Calculated properties

## sillimanite (Al<sub>2</sub>O<sub>5</sub>Si) (Pnma, #62)
r2SCAN meta-GGA results
volume: 10.4 Å3/atom
expt.: volume 10.37 Å³/atom (diffraction)

## Ge3Sc2Se3Te3 (C2/m)
DFT (PBE) results
volume: 26.2 Å3/atom

## ordered W<sub>0.5</sub>Mo<sub>0.5</sub> (Cmmm, #65)
DFT (PBEsol) results
volume: 15.5 Å3/atom

## ordered SnS<sub>0.5</sub>Te<sub>0.5</sub> (P4/mmm, #123)
r2SCAN meta-GGA results
volume: 28.8 Å3/atom

## Mg2CdPbO4 (P4mm)
rev-vdW-DF2 results
volume: 15.3 Å3/atom

## ordered Sn<sub>0.25</sub>Si<sub>0.75</sub>C (P-43m, #215), +1% uniaxial strain along [111]
DFT (PBEsol) results
volume: 11.7 Å3/atom

## Ru11Rh (Amm2), -2.4% biaxial strain in the (010) plane
r2SCAN meta-GGA results
volume: 13.1 Å3/atom

## bismuth niobium oxide (BiNbO<sub>4</sub>) (P-4m2, #115)
MACE-MPA-0 (machine-learned potential) results
volume: 12.6 Å3/atom
expt.: BiNbO4 (P-1): volume 13.55 Å³/atom (diffraction)

## ordered Ge<sub>0.5</sub>Si<sub>0.5</sub>O<sub>2</sub> (Fmmm, #69)
rigid-ion Morse (force field) results
volume: 19.6 Å3/atom

## zinc blende MnSb
DFT (PBEsol) results
volume: 28.0 Å3/atom
expt.: MnSb (P63/mmc): volume 21.26 Å³/atom (diffraction)

## iridium antimonide (IrSb<sub>3</sub>) (Im-3, #204)
DFT (PBE) results
volume: 25.9 Å3/atom
expt.: volume 24.73 Å³/atom (diffraction)

## NdNi₃C (Pm3̄m)
SevenNet-l3i5 (machine-learned potential) results
volume: 12.9 Å3/atom

## BAlSb2 (R3m)
PET-OMAD-S (machine-learned potential) results
volume: 23.1 Å3/atom

## cadmium manganese sulfide (CdMnS<sub>2</sub>) (Cm, #8), +2.4% uniaxial strain along [100]
DFT (PBE) results
volume: 23.8 Å3/atom

## barium manganese vanadium oxide (Ba<sub>2</sub>MnVO<sub>6</sub>) (P4/mmm, #123)
DFT (PBEsol) results
volume: 11.8 Å3/atom

## ordered Ta<sub>0.25</sub>Nb<sub>0.75</sub>N (R-3m, #166)
r2SCAN meta-GGA results
volume: 10.7 Å3/atom

## InCuO (Aem2), -3% uniaxial strain along [100]
revPBE results
volume: 18.5 Å3/atom

## SnGe2SiO8 (P3), at 5 GPa
DFT (PBE) results
volume: 16.9 Å3/atom

## In<sub>6</sub>Sn intermetallic (C2/m, #12), +1.5% biaxial strain in the (001) plane
MACE-MPA-0 (machine-learned potential) results
remark: doubtful: it relaxed to a cell whose proportions differ from the given one's by over 8%
volume: 27.6 Å3/atom

## Cl<sub>2</sub>IRb<sub>3</sub> (P-6m2, #187)
MACE-MPA-0+D3(BJ) (machine-learned potential) results
volume: 38.9 Å3/atom

## yttrium indium aluminum nitride (YInAl<sub>2</sub>N<sub>4</sub>) (Pmmm, #47), at 5 GPa
PET-OMat-S (machine-learned potential) results
volume: 11.3 Å3/atom

## C (R-3m, #166), +1.6% biaxial strain in the (0001) plane
rev-vdW-DF2 results
volume: 9.3 Å3/atom
expt.: unstrained C (Fd-3m): volume 5.67 Å³/atom (323 K, diffraction)

## lutetium cobalt boride (LuCo<sub>3</sub>B<sub>2</sub>) (P6/mmm, #191)
DFT (PBEsol) results
volume: 10.3 Å3/atom
expt.: volume 10.77 Å³/atom (diffraction)

## 21R-SiC (R3m)
non-SCC DFTB (tight binding) results
volume: 10.5 Å3/atom
expt.: SiC (P3m1): volume 10.34 Å³/atom (diffraction)